DFT results

At the DFT-LDA level, ZnCd$_3$Se$_4$ (space group Pm, monoclinic) (uniaxially strained by +2.4% along [100]) shows an electron effective mass m* of 0.05 m_0.

In experiments on unstrained SiC (cubic, F-43m), the smallest direct gap is 6.0 eV (300 K). At the PBE0@PBE level, 3C-SiC (-3% biaxial (001) strain at constant perpendicular cell length) shows a calculated direct band gap of 6.437 eV.

At the GGA-PBE level, SnTiBa$_2$O$_6$ (space group P4mm, tetragonal) (under biaxial strain of +1% in the (001) plane) shows a V/N of 14.3 Å³/atom.

At the GGA-PBEsol level, GaInS$_3$ (space group R32, rhombohedral) shows a B$_0$ of 86 GPa.

At the GGA-PBE level, Zn$_2$CdS$_3$ (space group P3m1, trigonal) (uniaxially strained by -3% along [11$\bar{2}$0]) shows a calculated electronic band gap of 1.26 eV.

According to GW (G0W0 from PBE), AlInO$_3$ (space group P6$_3$/mmc, hexagonal) has a calculated electronic band gap of 4.08 eV.

According to r²SCAN, Au2CuSn3 (space group P63/mcm) has a DOS within ~0.4 eV of E$_F$ of 0.335 states/eV per atom.

According to rev-vdW-DF2, Nb$_2$Ti$_3$N$_5$ (space group R$\bar{3}$m, rhombohedral) has a calculated electronic band gap of 0.00 eV.

Measurements on BP (adamantine, F-43m) find a band gap of 2.0 eV (300 K). According to HSE06@PBE, BP (space group R$\bar{3}$m, rhombohedral) has a calculated electronic band gap of 1.45 eV.

In the lab, LaPO4 (P6222) shows a = 7.1, c = 6.48 Å (hexagonal). In the lab, LaPO4 (monazite, P21/c) shows a density of 5.08 g/cm³ (calculated from cell). At the GGA-PBEsol level, rhabdophane-type LaPO$_4$ shows a ρ of 4.040 g cm⁻³, an average nearest-neighbor distance ⟨d$_{NN}$⟩ of 1.698 Å, a cell length a of 7.201 Å, a c-axis length of 6.421 Å and a mean La-site bond distance (CN = 8) of 2.510 Å.

Experiment gives GeO2 (amorphous) an optical gap of 5.63 eV. According to PBE0@PBE, GeO$_2$ (space group P4$_3$2$_1$2, tetragonal) has a calculated electronic band gap of 6.08 eV.

According to rev-vdW-DF2, Co$_7$Rh (space group Fmmm, orthorhombic) (remark: doubtful: it includes the strain energy of another functional's geometry) has a ΔE$_f$ of 0.05 eV/atom.

According to GGA-PBE, SrSnF4 (space group P21) has a ΔE$_f$ of -3.04 eV/atom.

At the DFT-LDA level, Sb$_2$Te$_3$ (space group R$\bar{3}$m, rhombohedral) shows a lowest zone-center optical phonon frequency (negative if imaginary) of 52.33 cm⁻¹.

At the r2SCAN+D4 level, GaIn$_2$As$_3$ (space group P3m1, trigonal) (under biaxial strain of +1.5% in the (0001) plane) shows a calculated electronic band gap of 0.16 eV.

According to GGA-PBE, alpha-BiF$_3$ has a relative energy E$_{rel}$ (reference: Pnma structure) of 266.4 meV/atom.

According to HSE06@PBE, Y3Si6N11 (space group P4bm) (at 12 GPa) has a calculated electronic band gap of 4.41 eV.

In experiments on ZnGeAs2 (I-42d), the band gap is 1.15 eV. According to HSE06@PBE, chalcopyrite ZnGeAs$_2$ has a calculated electronic band gap of 0.91 eV.

In experiments on Al0.5Ga1.5O3 (alloy, monoclinic beta, C2/m), the band gap is 5.15 eV (film, XPS energy loss onset). At the r2SCAN+D4 level, AlGa$_3$O$_6$ (space group R3, rhombohedral) (under biaxial strain of -0.8% in the (0001) plane) shows a calculated direct band gap of 4.581 eV.

According to HSE06@PBE, AgLiTa2O6 (space group R3) (on the lattice of NaLiTa2O6) has a calculated direct band gap of 4.289 eV.

According to GGA-PBE, Pb2ZrSnO6 (space group R3m) (-1.5% uniaxial strain along [0001]) has an average transverse strain of 0.348 %.

According to GGA-PBEsol, FeLiS$_2$O$_8$ (space group C2/m, monoclinic) (P = 4 GPa) has a magnetization M of 0.42 μ_B/atom.

At the revPBE level, Ta$_2$ZrC$_3$ (space group C2/m, monoclinic) shows a DOS within ~0.4 eV of E$_F$ of 0.289 states/eV per atom.

According to MACE-MPA-0 (machine-learned potential), zinc blende GaSb (space group F$\bar{4}$3m, cubic) has a V/N of 29.8 Å³/atom.